Calculated properties

Within r2SCAN meta-GGA, the (0 1 0) facet of CrCo2 (#63) (12.8 Å thick film) (remark: doubtful) is found to have a net moment of 0.34 μB/atom. Within r²SCAN+SOC, the (11-20) surface of In5N2PAs2 (R3m) (5.9 Å film) is found to have an ionization energy of 5.18 eV. Within DFT-LDA, a Sb dopant on a Fe site in Fe2Al3Si (#227) (1 of 8 replaced) (remark: doubtful: the average over energy may be far from the value at the Fermi level itself, and can even change the other way) is found to have a density of states within about 0.4 eV of the Fermi level of 0.472 states/eV per atom. Within rMS-RPBEl, Ir12Te31Se (#146) is found to have a density of states within about 0.4 eV of the Fermi level of 0.322 states/eV per atom. Within BEEF-vdW, MnRh6In5 (#65) is found to have a net moment of 0.38 μB/atom. Within r2SCAN meta-GGA, a neutral Be vacancy in BeCd3S2Te2 (R3m) (32-atom cell, from the pure elements) is found to have a defect formation energy of 2.61 eV. Within optB86b-vdW, 1T-PdTe2 is found to have a density of states within about 0.4 eV of the Fermi level of 0.492 states/eV per atom. Within OFR2, TiV3O6 (R3) is found to have a density of states within about 0.4 eV of the Fermi level of 0.498 states/eV per atom, a spin polarisation near the Fermi level of 66.33 % and a largest spin moment on one atom of 2.075 μB. Within r2SCAN meta-GGA, the (1 0 0) facet of La6ZnIn (#139) (7.9 Å thick film) is found to have a work function of 2.92 eV. Within LDA (VWN), Au substituting for Mo in 2H-MoSe2 (P63/mmc) (25% Au) is found to have a calculated gap between filled and empty levels of 0.000 eV. Ag2HgBr4 (#82) was studied in HSE06 hybrid DFT, where its calculated band gap equals 2.51 eV. A neutral O interstitial in MgNb2O6 (#14) (36 atoms per supercell) was studied in TM, where its calculated widest gap near the Fermi level equals 2.497 eV and its calculated gap between filled and empty levels equals 2.497 eV. In experiments on undoped MgNb2O6 (Pbcn), the optical gap is 4.2 eV (single crystal, 15 K, optical absorption edge). Within r2SCAN meta-GGA, the (1 0 0) facet of MgHgS2 (#33) (10.6 Å thick film) is found to have a calculated band gap of 2.08 eV. Within HSE12s, the (10-10) surface of Ti2Al (P63/mmc) (15.6 Å film) is found to have a work function of 4.00 eV. Within r2SCAN meta-GGA, a Ru dopant on an Ir site in NiAs-type IrSb (1 of 24 replaced) is found to have a substitution energy of 0.22 eV. A Zr dopant on a La site (site 1 of 2) in La2TaNbO8 (#3) (1 of 4 replaced) was studied in DFT (PBEsol), where its substitution energy equals 2.15 eV.